Simulation summary

| Formula | Space group | experiment | Functional | Remark | Compression modulus [GPa] |
|---|---|---|---|---|---|
| alpha-Sn | Fd-3m | bulk modulus = 43 GPa (diamond cubic (alpha)) | PET-OMAD-S (machine-learned potential) | - | 42 |
| GeSi5C6 | P3m1, no. 156 | - | GGA-PBEsol | - | 216 |
| RbAsTe2 | P4/mbm, no. 127 | - | PET-MAD-S 1.6 (machine-learned potential) | - | 17 |
| ordered Sc0.75In0.25N | R-3m, no. 166 | - | GGA-PBE | - | 189 |
| NaH | Fm-3m | bulk modulus = 19 GPa (NaCl) | rev-vdW-DF2 | - | 23 |
| AlIn2As3 | P3m1, no. 156 | - | GGA-PBE | - | 50 |
| TiMg2SiO6 | R3, no. 146 | - | LDA | - | 193 |
| GaInSc4N6 | C2/m, no. 12 | - | PET-OMat-S+D3(BJ) (machine-learned potential) | - | 201 |
| CoMo3 | Cmmm, no. 65 | - | EAM (force field) | doubtful: it relaxed to a cell whose proportions differ from the given one's by over 8% | 203 |
| CdSr2P2 | Ibam, no. 72 | - | PET-OMat-S (machine-learned potential) | - | 46 |
| AgIn4AuSn4 | C2 | - | PET-OMat-S (machine-learned potential) | - | 46 |
| Zn3PbSeSTe2 | Cm, no. 8 | - | PET-OMat-S (machine-learned potential) | - | 36 |
| Hg2MgS2Se | P3m1, no. 156 | - | SevenNet-l3i5 (machine-learned potential) | - | 46 |
| Ni3Co4Mn | P-4m2, no. 115 | - | MEAM (force field) | - | 191 |
| NiPt2Co | Pmmm, no. 47 | - | MACE-MPA-0 (machine-learned potential) | - | 230 |
| Sn2CoPd | Pnnm, no. 58 | - | MACE-MPA-0 (machine-learned potential) | - | 102 |